First-principles data

[DFT-PBEsol] NbZrN2 (P-6m2): density of states within about 0.2 eV of the Fermi level = 0.377 states/eV per atom, Drude plasma energy (mean over directions) = 4.277 eV, Drude plasma energy (in the basal plane) = 3.556 eV, Drude plasma energy (along c) = 5.439 eV, resistivity times mean free path, ρλ (mean over directions) = 12.88 10⁻¹⁶ Ω m², resistivity times mean free path, ρλ (in the basal plane) = 18.26 10⁻¹⁶ Ω m²
[DFT-PBEsol] cooperite (PtS), [001] axis strained uniaxially by -0.5%: elastic constant C33 = 329.9 GPa, elastic constant C44 = 26.68 GPa, energy relative to the unstrained cell = 0.260 meV/atom, uniaxial stress, positive in tension = -0.907 GPa, Poisson's ratio (Hill average) = 0.398, longitudinal speed of sound in a polycrystal = 4.357 km/s
[PET-OMAD-S+D3(BJ) (machine-learned potential)] GaAlSb₂ (No. 115), under 2 GPa pressure (remark: without LO-TO splitting): highest zone-center phonon = 349 cm⁻¹
[DFT-HSE06] cuprite (Cu₂O): theoretical smallest direct gap = 2.100 eV; vs experiment: band gap 2.17 eV (0 K)
[PET-MAD-S 1.6 (machine-learned potential)] ZnTe (F-43m), at 1 GPa: volume = 28.0 Å³ per atom; vs experiment: ZnTe (F-43m) at ambient pressure: volume 28.22 Å³/atom (diffraction)
[PET-OMAD-S (machine-learned potential)] zinc-blende MgSe: shear modulus (Hill average) = 11.07 GPa, Young's modulus (Hill average) = 30.66 GPa, elastic constant C11 = 52.20 GPa, elastic constant C12 = 40.24 GPa, elastic constant C44 = 16.71 GPa, highest zone-centre vibration of the computed cell = 301.3 cm⁻¹
[PET-OMAD-S (machine-learned potential)] CuPt (No. 187): shear modulus (Hill average) = 71.69 GPa, Young's modulus (Hill average) = 192.4 GPa, elastic constant C11 = 346.7 GPa, elastic constant C12 = 164.1 GPa, elastic constant C13 = 120.5 GPa, elastic constant C33 = 327.7 GPa
[DFT (LDA)] B1 NaI: longitudinal speed of sound in a polycrystal = 2.944 km/s, transverse speed of sound in a polycrystal = 1.624 km/s, elastic Debye temperature = 172.2 K; vs experiment: longitudinal speed of sound 2.72 km/s (298 K), transverse speed of sound 1.518 km/s (NaCl structure, polycrystal, derived from elastic constants and density, VRH average), Debye temperature 164 K (cubic, single crystal)
[PBE+rVV10L] YGa₂ (No. 191): formation energy = -0.68 eV per atom; vs experiment: formation enthalpy -204 kJ/mol, or -0.706 eV per atom (give or take 0.024, by direct synthesis calorimetry)
[DFT-r2SCAN] B2 MgAg (Pm-3m): volume = 18.0 Å³ per atom; vs experiment: volume 16.85 Å³/atom (diffraction)
[DFT (LDA)] NaCl-type RbI: volume = 44.8 Å³ per atom; vs experiment: volume 49.47 Å³/atom (diffraction)
[DFT-PBEsol] anti-CdCl2-type Cs₂O, under 1.5 GPa pressure: bulk modulus = 21 GPa
[DFT-PBE] SnSiO₄ (No. 82) (remark: doubtful): hole mass (harmonic mean over directions) = 4.705 m_e
[DFT-PBEsol] AgScO2 (P63/mmc): lowest optical phonon at the zone centre (negative if imaginary) = 38.06 cm⁻¹, mean lattice thermal conductivity at 300 K = 20.04 W/(m K), lattice thermal conductivity across the c axis at 300 K = 16.61 W/(m K), lattice thermal conductivity along the c axis at 300 K = 26.90 W/(m K), mean lattice thermal conductivity at 300 K with a single isotope of each element = 20.12 W/(m K)
[EAM (force field)] TiWCo6 (P-6m2) (remark: without LO-TO splitting): highest zone-center phonon = 320 cm⁻¹
[PET-OMat-S (machine-learned potential)] Ti₂NbCN₂ (No. 107) (remark: without LO-TO splitting): highest zone-center phonon = 669 cm⁻¹
[DFT-PBEsol] rock-salt LiCl: electron effective mass = 0.46 electron masses
[PET-OMAD-S (machine-learned potential)] MgCdBeS₃ (No. 156): elastic constant C44 = 14.19 GPa, Poisson's ratio (Hill average) = 0.358, longitudinal speed of sound in a polycrystal = 5.243 km/s, transverse speed of sound in a polycrystal = 2.468 km/s, elastic Debye temperature = 303.2 K
[GW (G0W0 from PBE)] SnSi3 (P-4m2), +1.5% biaxial strain in the (001) plane: theoretical band gap = 0.81 eV
[PBE+D3(BJ)] 3C-GaP, (001) in-plane biaxial strain of -2.25%, no out-of-plane cell relaxation: hole mass (harmonic mean over directions) = 0.227 m_e; vs experiment: unstrained GaP (cubic, F-43m): hole mass 0.6 m_e
[PET-OMAD-S (machine-learned potential)] B2 NiGa (Pm-3m) (remark: without LO-TO splitting): highest zone-center phonon = 209 cm⁻¹
[DFT-PBEsol] ScInN₂ (No. 115): lowest optical phonon at the zone centre (negative if imaginary) = 159.7 cm⁻¹, mean electronic relative permittivity = 6.869, mean lattice thermal conductivity at 300 K = 54.87 W/(m K), lattice thermal conductivity across the c axis at 300 K = 63.61 W/(m K), lattice thermal conductivity along the c axis at 300 K = 37.40 W/(m K), mean lattice thermal conductivity at 300 K with a single isotope of each element = 55.16 W/(m K)
[DFT-r2SCAN] ScYAlN₃ (No. 156): theoretical smallest direct gap = 1.941 eV
[DFT-PBE] Hf₂CuAl (No. 123): density of states within about 0.2 eV of the Fermi level = 0.616 states/eV per atom, mean Fermi velocity = 3.907 10⁵ m/s